First-principles data

DFT-r2SCAN gives La₃YPo₄ (#221) a ρ of 7.824 g/cm³, an avg. NN distance rNN of 3.289 angstrom, a cell parameter a of 6.579 angstrom, a mean separation ⟨d⟩ between lanthanum and its 6 closest neighbors of 3.289 angstrom and a mean separation ⟨d⟩ between yttrium and its 6 closest neighbors of 3.289 angstrom. DFT-HSE06 gives Sr₂SbNO₃ (#63) a ρ of 5.823 g/cm³, an avg. NN distance rNN of 2.137 angstrom, a cell parameter a of 12.47 angstrom, a unit cell dimension b of 5.730 angstrom, a unit cell dimension c of 5.730 angstrom and a mean separation ⟨d⟩ between antimony and its 6 closest neighbors of 2.020 angstrom. DFT-r2SCAN predicts that Sr2MgH6 (P-3m1) has a ρ of 3.145 g/cm³, an avg. NN distance rNN of 2.078 angstrom, a cell parameter a of 5.469 angstrom, a unit cell dimension c of 4.190 angstrom and a mean separation ⟨d⟩ between strontium and its 12 closest neighbors of 2.654 angstrom. In experiments on it, a = 5.561, c = 4.171 Å (293 K, powder diffraction). DFT-HSE06 gives AlGa₃PAs₂Sb (#1) a ρ of 4.735 g/cm³, an avg. NN distance rNN of 2.442 angstrom, a cell parameter a of 5.740 angstrom, a unit cell dimension b of 5.740 angstrom, a unit cell dimension c of 7.023 angstrom and a mean separation ⟨d⟩ between gallium and its 4 closest neighbors of 2.487 angstrom. r²SCAN+D3(BJ) predicts that TaSe₂ (#12) has a ρ of 8.545 g/cm³, an avg. NN distance rNN of 2.550 angstrom, a cell parameter a of 13.78 angstrom, a unit cell dimension b of 3.483 angstrom, a unit cell dimension c of 8.774 angstrom and a conventional-cell β of 110.2 degrees. In experiments on TaSe2 (2H, P63/mmc), the density is 8.66 g/cm³. DFT-r2SCAN gives Ti₃V₃Pb₂O (#1) a ρ of 8.642 g/cm³, an avg. NN distance rNN of 2.231 angstrom, a cell parameter a of 4.630 angstrom, a unit cell dimension b of 5.771 angstrom, a unit cell dimension c of 5.809 angstrom and a mean nearest-neighbour distance of Ti of 2.095 angstrom. DFT-r2SCAN predicts that LaYO₃ (#148) has a ρ of 5.716 g/cm³, an avg. NN distance rNN of 2.279 angstrom, a cell parameter a of 5.985 angstrom, a unit cell dimension c of 15.50 angstrom and a mean separation ⟨d⟩ between yttrium and its 6 closest neighbors of 2.298 angstrom. DFT-r2SCAN gives Hf₆IrPt (#200) a ρ of 15.79 g/cm³, an avg. NN distance rNN of 2.753 angstrom, a mean separation ⟨d⟩ between platinum and its 12 closest neighbors of 2.993 angstrom and a mean separation ⟨d⟩ between iridium and its 12 closest neighbors of 2.992 angstrom.